Q: What does rSCAN give for Pt$_{2}$NiPdSi$_{2}$ (P$\bar{4}$m2, no. 115) (1 + 1 superlattice)?
A: The DOS near E$_{F}$ (about ±0.4 eV) is 0.410 states/eV per atom.

Task: estimate the rev-vdW-DF2 result for a nanosheet of Ga$_{2}$TeSe (two layers, turned 180°, Te over a hollow) (remark: doubtful).
Answer: ionization potential 5.66 eV

Q: What does optB88-vdW give for a nanosheet of InS (two layers, turned 180°, S over In)?
A: The ionization potential is 6.46 eV.

Task: estimate the rSCAN result for Ni$_{2}$BC (Pmma, no. 51) (1 + 1 superlattice).
Answer: DOS near E$_{F}$ (about ±0.4 eV) 0.407 states/eV per atom

Task: estimate the PET-OMat-S (machine-learned potential) result for FeCoB$_{2}$ (Pbcm, no. 57) (2 + 2 superlattice) (remark: not the ground state).
Answer: volume per atom 7.9 Å3/atom

Q: What does optB86b-vdW give for MnFeNi$_{2}$Ge$_{2}$ (P$\bar{3}$m1, no. 164) (1 + 1 superlattice)?
A: The volume per atom is 12.2 Å3/atom.

Task: estimate the B3LYP+D3(BJ)-ATM result for GdScO$_{3}$ (P3m1, no. 156) (3 + 3 superlattice) (remark: doubtful: the k-points may have missed a band edge, or a crossing of bands).
Answer: calculated E$_{gap}$ 5.45 eV

Task: estimate the DFT (PBE) result for CoB (Cmcm).
Answer: formation energy -0.38 eV per atom

Q: What does MACE-MPA-0 (machine-learned potential) give for Ni$_{4}$GeSi$_{3}$ (Pm, no. 6)?
A: The bulk modulus K is 157 GPa.

Q: What does DFT-LDA give for Y$_{2}$CF (R$\bar{3}$m, no. 166)?
A: The DOS near E$_{F}$ (about ±0.4 eV) is 0.349 states/eV per atom.

Q: What does r2SCAN+rVV10 give for a sheet of WS2 (two layers, parallel, S over W) (remark: doubtful)?
A: The ionization potential is 5.47 eV.

Task: estimate the PET-MAD-S 1.6+D3(BJ) (machine-learned potential) result for Mg$_{2}$ZnCdTe$_{4}$ (P$\bar{4}$m2, no. 115) (1 + 1 superlattice).
Answer: C44 20.56 GPa, ν (Hill average) 0.332, longitudinal acoustic velocity (polycrystalline average) 3.565 km/s, v$_{t}$ (polycrystal) 1.788 km/s and θ$_{D}$ from the mean sound velocity 188.0 K

Task: estimate the PET-OMat-S (machine-learned potential) result for SnSi$_{2}$ (I4$_{1}$/amd, no. 141).
Answer: formation energy 0.15 eV per atom

Task: estimate the r2SCAN meta-GGA result for Cs$_{2}$Cd$_{2}$Br$_{3}$Cl$_{3}$ (R$\bar{3}$m, no. 166) (1 + 1 superlattice).
Answer: formation energy -1.67 eV per atom

Q: What does PBE+D3(BJ) give for VSnS4 (P-3m1)?
A: The DOS near E$_{F}$ (about ±0.4 eV) is 0.408 states/eV per atom, the spin polarization near the Fermi level is 76.74 % and the largest local spin magnetic moment μ$_{spin}$ is 1.087 Bohr magnetons.

Task: estimate the PET-MAD-S 1.6 (machine-learned potential) result for CdMgZn2Se2S2 (Cmm2) (1 + 1 superlattice).
Answer: bulk modulus K 60 GPa

Task: estimate the RPBE result for Cs2V2I3Br3 (P-3m1) (2 + 2 superlattice) (remark: not the ground state; doubtful: it includes the strain energy of another functional's geometry).
Answer: formation energy -1.35 eV per atom

Q: What does DFT-LDA give for a nanosheet of InGaSe$_{2}$ (two layers, turned 180°, Se over Se) (remark: doubtful)?
A: The ionization potential is 6.06 eV.

Task: estimate the PBE+D3 result for a nanosheet of SnZnSe$_{2}$ (two layers, parallel, Se over a hollow).
Answer: interlayer binding energy E$_{b}$ of the two sheets 0.299 J m⁻²

Q: What does PBE+D3(BJ) give for a nanosheet of TiS$_{2}$ (two layers, parallel, S over a deeper S)?
A: The calculated E$_{gap}$ is 0.00 eV.

Task: estimate the PBE+D3(BJ) result for a nanosheet of GaTe (two layers, turned 180°, Te over a hollow).
Answer: lattice parameter a 4.083 Å, average nearest-neighbour interatomic distance 2.562 Å, geometric thickness (center to center of the outermost atoms) 13.22 Å and interlayer separation d (center to center) 8.214 Å

Q: What does MACE-MPA-0 (machine-learned potential) give for GeCAs$_{2}$O (Cc, no. 9)?
A: The θ$_{D}$ from the mean sound velocity is 238.5 K.

Task: estimate the r2SCAN meta-GGA result for Sn2Ge2SeSTe2 (Pm) (2 + 2 superlattice).
Answer: m$_{h}$* (harmonic average over directions) 0.222 m0

When AgInTe2 (I-42d) is measured, the volume is 33.02 Å³/atom (diffraction).
Q: What does DFT-LDA give for AgInTe2 (I-42d)?
A: The volume per atom is 31.9 Å3/atom.

Q: What does PBE+D3(BJ) give for a nanosheet of PtO$_{2}$ (two layers, turned 180°, O over a deeper O)?
A: The ionization potential is 6.99 eV.

Q: What does MACE-MPA-0 (machine-learned potential) give for Fe$_{2}$Pt$_{4}$CuNi (P4/mmm, no. 123) (1 + 1 superlattice) (remark: not the ground state)?
A: The C44 is 107.3 GPa, the ν (Hill average) is 0.328, the longitudinal acoustic velocity (polycrystalline average) is 4.632 km/s, the v$_{t}$ (polycrystal) is 2.342 km/s and the θ$_{D}$ from the mean sound velocity is 325.3 K.

Task: estimate the r2SCAN meta-GGA result for PdGe (P6$_{3}$/mmc, no. 194).
Answer: mass per unit volume 8.818 g cm⁻³, average nearest-neighbour interatomic distance 2.566 Å, lattice parameter a 3.690 Å, lattice constant c 5.719 Å and mean bond length at the Pd site for 6-fold coordination 2.566 Å

Task: estimate the optB88-vdW result for NbWMo6 (Pmmm) (2 + 2 superlattice).
Answer: calculated E$_{gap}$ 0.00 eV

Q: What does MACE-MPA-0 (machine-learned potential) give for a sheet of NbSSe (remark: doubtful: it includes the strain energy of another functional's geometry)?
A: The formation energy is -0.94 eV per atom.

In experiments on LaAlO3 (amorphous), the band gap is 5.6 eV.
Task: estimate the DFT-LDA result for cubic perovskite LaAlO$_{3}$.
Answer: calculated E$_{gap}$ 3.39 eV

Task: estimate the WC result for WVO4 (Pnc2) (remark: doubtful: it includes the strain energy of another functional's geometry).
Answer: formation energy -2.15 eV per atom

Q: What does PBE+D3(BJ) give for MgCdGe$_{2}$As$_{4}$ (P222$_{1}$, no. 17) (2 + 2 superlattice)?
A: The formation energy is -0.12 eV per atom.